Within HSE06@PBE, rock-salt sodium bromide (biaxially strained by +2% in the (111) plane) is found to have a calculated minimum direct band gap of 5.132 eV. Experiment gives unstrained NaBr (Fm-3m) an optical gap of 6.7 eV (lowest absorption peak).
rock-salt barium sulfide (space group No. 225) was studied in LDA+SOC, where its calculated minimum direct band gap equals 1.960 eV. As measured, it has a smallest direct gap of 3.94 eV (NaCl structure, 2 K, at X).
lithium antimonide (Li$_{3}$Sb) (space group No. 225) (uniaxial [111] strain of -0.75%) was studied in SCAN, where its calculated minimum direct band gap equals 2.804 eV. Experimentally, Li3Sb (Fm-3m) has a smallest direct gap of 3.1 eV (film, optical).
wurtzite beryllium oxide (space group No. 186) (pressurized to 5 GPa) was studied in HSE03, where its calculated minimum direct band gap equals 9.495 eV. Measurements on BeO (P63mc) at ambient pressure find a band gap of 10.4 eV.
Within HSE06@PBE, PdZnF$_{6}$ (space group No. 148) is found to have a calculated minimum direct band gap of 3.809 eV.
BeTe (space group F-43m) was studied in GW (G0W0@PBE), where its calculated minimum direct band gap equals 4.714 eV. In experiments on BeTe (F-43m), the smallest direct gap is 4.1 eV (298 K).
Within HSE06@PBE, CaAl2Si2-type BaCd$_{2}$As$_{2}$ (using the BaMg$_{2}$As$_{2}$ cell parameters) is found to have a calculated minimum direct band gap of 0.973 eV. In experiments on unstrained BaCd2As2 (P-3m1), the band gap is 0.73 eV (powder, photoluminescence).
rutile tin dioxide (uniaxial [001] strain of +1%) was studied in PBEsol, where its calculated minimum direct band gap equals 0.808 eV. As measured, unstrained SnO2 (tetragonal, P42/mnm) has a band gap of 3.6 eV.